Computed values

As measured, CuInTe2 (I-42d) has a band gap of 0.96 eV. Calculations on CuInTe2 (I-42d) with DD-PBE0 yield a calculated widest gap near the Fermi level of 0.657 eV and a calculated gap between filled and empty levels of 0.657 eV.

With DFT (r2SCAN), we obtain for the (10-10) surface of Sc3RhCu2 (P-3m1) (11.8 Å film) a surface energy of 1.65 J/m².

Calculations on a RuRhPt₂Al₄(110) slab (P4mm, no. 99) (film thickness 6.5 Å) with hybrid DFT (HSE06) yield a work function of 4.83 eV.

Calculations on P substituting for O (2-fold site) in RbIO3 (Pmn21) (1 in 24) with SOGGA11 yield a net spin moment of the cell of 1 μB and a largest spin moment on one atom of 0.362 μB.

Calculations on In5As2P2Sb (P1) with DFT-PBEsol yield a formation energy of -0.18 eV per atom.

With DFT (r2SCAN), we obtain for a BaMgGa₃(100) slab (I-4m2, no. 119) (film thickness 11.3 Å) a density of states within about 0.2 eV of the Fermi level of 0.419 states/eV per atom.

With LDA+SOC, we obtain for Ag4In (I4/m) a density of states within about 0.4 eV of the Fermi level of 0.284 states/eV per atom.

Calculations on Ti4Cu5Ag7 (P-43m) with r2SCAN-L yield a density of states within about 0.4 eV of the Fermi level of 0.784 states/eV per atom.

With DFT-PBEsol, we obtain for Hᵢ⁰ in Pd₃CuO₆ (R3, no. 146) (40-site supercell, all Δμ = 0 relative to the elemental phases) a formation energy of -0.30 eV.

With DFT-PBEsol, we obtain for ScNi₂Pt₂Au (Imm2, no. 44) a volume of 14.7 Å³ per atom.

With HSEsol, we obtain for ZrNi₄P₂ (P4₂/mnm, no. 136) a density of states within about 0.4 eV of the Fermi level of 0.496 states/eV per atom.

Calculations on Al substituting for Zn in Ti2Pt3Zn2 (R-3m) (1 in 8) with DFT (r2SCAN) yield a lattice constant a of 4.422 Å, a lattice constant c of 20.02 Å, a mean distance from the doped site to its 11 nearest neighbours of 2.832 Å and a change in volume per atom of 0.231 %.

Calculations on a MnBiO₄(010) slab (Cmmm, no. 65) (film thickness 6.7 Å) with DFT-PBEsol yield a net magnetic moment of 0.41 μB per atom.

Measurements on undoped Ba3In2O6 (tetragonal, I4/mmm) find a band gap of 2.8 eV (powder). With hybrid DFT (HSE06), we obtain for Zr substituting for In in Ba3In2O6 (I4/mmm) (1 in 6) a calculated widest gap near the Fermi level of 2.006 eV and a calculated gap between filled and empty levels of 0.000 eV.

With DFT (LDA), we obtain for the (001) surface of In6GaSn2 (C2/m) (10.1 Å film) a calculated band gap of 0.00 eV.

With DFT (LDA), we obtain for a KRhSe₂(11-20) slab (R3m, no. 160) (film thickness 9.6 Å) an ionization potential of 3.78 eV.